With DFT (r2SCAN), we obtain for Cs2Mn3S4 (space group Ibam) a net moment of 0.0 μB per atom.

Calculations on K4UO2(CO3)3 (space group C2/c) with hybrid DFT (HSE06) yield a calculated band gap of 4.4 eV.

Calculations on NaMnScO3 (space group R3m) with r2SCAN+U yield a largest atomic moment of 3.95 μB, a magnetisation of 0.00 T and a lead of parallel spins over the best other order of -153 meV per magnetic atom.

Calculations on Ni2VGe (space group P63/mmc) with DFT (r2SCAN) yield a bulk modulus of 176 GPa.

Calculations on K2Na3SiP3 (space group P21/c) with LAK yield a volume of 23 Å³ per atom. Measurements on K2Na3SiP3 (Pnma) find a volume of 25.05 Å³/atom (diffraction).

Calculations on MgAlGeN3 (space group Pna21) with DFT (r2SCAN) yield an energy of formation of -1.0 eV per atom.

With DFT (r2SCAN), we obtain for NiZrWN4 (space group P-1) a net moment of 0.0 μB per atom.

With r2SCAN+rVV10, we obtain for K2CaCdSb2 (space group Pmc21) a bulk modulus of 28 GPa.

With DFT (r2SCAN), we obtain for PtZnSi (space group F-43m) a shear modulus of 14 GPa and a Young's modulus of 42 GPa.

With DFT (r2SCAN), we obtain for MgBe6C2N2 (space group P-4m2) an energy of formation of -0.7 eV per atom.

With DFT (r2SCAN), we obtain for MgCo3Zn2 (space group R3m) a density of 6.95 g/cm³, an energy above competing phases of 93 meV/atom, a cohesive energy of 3.13 eV/atom and a states at Fermi level of 0.50 per eV per atom.

Calculations on YZrIrO6 (space group Pc) with DFT (r2SCAN) yield a density of 7.03 g/cm³, an energy above competing phases of 74 meV/atom and a cohesive energy of 6.37 eV/atom.